Simulation summary

We ran HSE06 with spin-orbit coupling on Cs2ThCl6 (No. 225) and found that its excess of the least direct gap over the band gap by HSE06 with spin-orbit coupling is 0.00 eV and its narrowing of HSE06's band gap by spin-orbit coupling is 0.09 eV.
We ran r²SCAN on HfBe2 (No. 194) and found that its magnetic moment is 0.00 μB/atom.
We ran PBE on KVTe2 (No. 166) and found that its formation energy is -0.57 eV/atom.
We ran r²SCAN on YCuSn (No. 156) and found that its magnetic moment is 0.00 μB/atom.
We ran HSEsol on LiCd2AlS4 (No. 6) and found that its volume is 22.2 Å³/atom.
When ThCoSi2 (No. 63) is calculated with r²SCAN, the density is 8.39 g/cm³, the energy above competing phases is -25 meV/atom, the cohesive energy is 5.77 eV/atom and the states at Fermi level is 0.50 per eV per atom.
We ran r2SCAN+D4 on lithium metasilicate (No. 36) and found that its density is 2.58 g/cm³ and its energy above competing phases is -44 meV/atom. As measured, it has a density of 2.52 g/cm³ (298 K).
When Rb2TiN2 (No. 72) is calculated with HSE06, the calculated least direct gap is 2.52 eV.
We ran rev-vdW-DF2 on Ti2AgH2 (I4/mmm) and found that its formation energy is -0.26 eV/atom.
When Tl6PbI10 (No. 163) is calculated with r2SCAN+rVV10, the volume is 37.7 Å³/atom.
When Ba2CaIrO6 (No. 225) is calculated with r2SCAN+rVV10, the volume is 14.5 Å³/atom. Measurements on it find a volume of 14.63 Å³/atom (298 K, diffraction).
When KAuS2 (No. 127) is calculated with r2SCAN+rVV10, the density is 5.19 g/cm³ and the cohesive energy is 3.41 eV/atom.